MgSiO3 post-perovskite (Cmcm), Pb substituting for Si, 1 in 6
functional: DSH
computed widest gap near the Fermi level: 5.677 eV
computed gap between filled and empty levels: 5.677 eV
expt.: undoped MgSiO3 (enstatite, Pbca): band gap = 8.8 eV (300 K, normal-incidence specular reflectance)

scandium bismuth oxide ScBiO4 (Cmmm, no. 65), Cd-for-Sc substitution (CdSc), sublattice concentration 1/4
functional: DFT-PBEsol
remark: doubtful: the moment doesn't fit the electron count, so bands are partly filled on this k-mesh
computed widest gap near the Fermi level: 0.307 eV
computed gap between filled and empty levels: 0.000 eV

cesium lead bromide CsPbBr3 (Cmcm, no. 63)
functional: DFT-r2SCAN
computed widest gap near the Fermi level: 3.175 eV
computed gap between filled and empty levels: 3.175 eV

HgZn7S4Te4 (P3m1, no. 156)
functional: B3LYP
computed widest gap near the Fermi level: 0.588 eV
computed gap between filled and empty levels: 0.588 eV

Cd3PCl3 (Pm, no. 6), Li-for-Cd substitution (LiCd) (site 2 of 3), sublattice concentration 1/12
functional: AM05
computed widest gap near the Fermi level: 1.167 eV
computed gap between filled and empty levels: 0.000 eV
expt.: undoped Cd3PCl3 (phase not stated): optical gap = 2.7 eV (UV-visible absorption)

alpha-NiMoO4, N-for-O substitution (NO) (site 3 of 5), x_N = 6.25%
functional: HSE03
computed widest gap near the Fermi level: 1.352 eV
computed gap between filled and empty levels: 1.343 eV
net spin moment of the cell: 7 μB
largest spin moment on one atom: 1.707 μB
expt.: undoped NiMoO4 (C2/m): band gap = 2.2 eV

tin sulfide SnS2 (I4_1/amd, no. 141), Na-for-Sn substitution (NaSn), sublattice concentration 1/8
functional: DD-r2SCANH
remark: doubtful: the run may have ended in a false, metastable or unconverged electronic or spin state
computed widest gap near the Fermi level: 1.396 eV
computed gap between filled and empty levels: 0.000 eV
net spin moment of the cell: 0.000 μB
largest spin moment on one atom: 0.000 μB
expt.: undoped SnS2 (2H): band gap = 2.18 eV

AuPS2, neutral S-on-P antisite (SP) in a sheet, 32-atom supercell
functional: DFT-r2SCAN
computed widest gap near the Fermi level: 1.109 eV
computed gap between filled and empty levels: 0.088 eV

chalcopyrite AgGaTe2
functional: r2SCANh
computed widest gap near the Fermi level: 1.243 eV
computed gap between filled and empty levels: 1.243 eV
expt.: band gap = 1.31 eV (chalcopyrite, 300 K, direct)

Y4N2STe2 (C2/m)
functional: DFT-r2SCAN
computed widest gap near the Fermi level: 1.170 eV
computed gap between filled and empty levels: 1.170 eV

Ce3Pt3Bi4 (I-43d)
functional: DFT-HSE06
computed widest gap near the Fermi level: 0.700 eV
computed gap between filled and empty levels: 0.700 eV
expt.: band gap = 0.01 eV (roughly, a Kondo gap, at an unstated temperature)

rhombohedral LaGaO3, Nd-for-La substitution (NdLa), sublattice concentration 1/6
functional: DFT-HSE06
remark: doubtful
computed widest gap near the Fermi level: 5.264 eV
expt.: undoped LaGaO3 (Pnma): band gap = 4.4 eV

LiNbO3-type ZnGeO3 (R3c), Rh substituting for Ge, 25% Rh
functional: DFT-r2SCAN
computed widest gap near the Fermi level: 1.830 eV
computed gap between filled and empty levels: 0.000 eV

strontium hafnium oxide Sr3Hf2O7 (Ccce, no. 68), S-for-O substitution (SO) (site 2 of 3), sublattice concentration 1/14
functional: MVS
computed widest gap near the Fermi level: 4.710 eV
computed gap between filled and empty levels: 4.710 eV

LaYCu2O2Te2 (P4mm), I substituting for Te (site 1 of 2), 1 in 8
functional: SG4
computed widest gap near the Fermi level: 0.850 eV
computed gap between filled and empty levels: 0.000 eV

beta-InSe (P63/mmc), Lu substituting for In, 1 in 16
functional: CAM-B3LYP
computed widest gap near the Fermi level: 3.259 eV
computed gap between filled and empty levels: 3.259 eV
expt.: undoped InSe (P63/mmc): band gap = 1.34 eV (single crystal, 17 K, optical absorption edge)

orthorhombic CaF2, Ba-for-Ca substitution (BaCa), sublattice concentration 1/8
functional: optB88-vdW
computed widest gap near the Fermi level: 7.447 eV
computed gap between filled and empty levels: 7.447 eV
expt.: undoped CaF2 (Fm-3m): band gap = 12.6 eV

WMo3Se6Te2 (Imm2)
functional: GW (G0W0 from r2SCAN)
computed widest gap near the Fermi level: 1.152 eV
computed gap between filled and empty levels: 1.152 eV

tungsten molybdenum sulfide WMo2S6, Cr-for-W substitution (CrW) in a sheet, sublattice concentration 1/4
functional: GAM
computed widest gap near the Fermi level: 1.433 eV
computed gap between filled and empty levels: 1.433 eV

magnesium cadmium telluride MgCd7Te8 (Fmm2, no. 42)
functional: DFT-HSE06
computed widest gap near the Fermi level: 1.715 eV
computed gap between filled and empty levels: 1.715 eV

SrGeV2O8 (P-3, no. 147)
functional: vdW-DF-cx
computed widest gap near the Fermi level: 3.242 eV
computed gap between filled and empty levels: 3.242 eV

Ga2Al2As3Sb (P3m1, no. 156)
functional: DFT-HSE06
computed widest gap near the Fermi level: 0.675 eV
computed gap between filled and empty levels: 0.675 eV

ThTa2O7 (P-1), neutral Th vacancy, 40-atom cell
functional: DFT-HSE06
computed widest gap near the Fermi level: 2.110 eV
computed gap between filled and empty levels: 1.572 eV
net spin moment of the cell: 2 μB
largest spin moment on one atom: 0.697 μB

orthorhombic LaTaO4, Co-for-Ta substitution (CoTa), sublattice concentration 1/4
functional: DFT-HSE06
computed widest gap near the Fermi level: 2.092 eV
computed gap between filled and empty levels: 2.092 eV
net spin moment of the cell: 2 μB
largest spin moment on one atom: 1.656 μB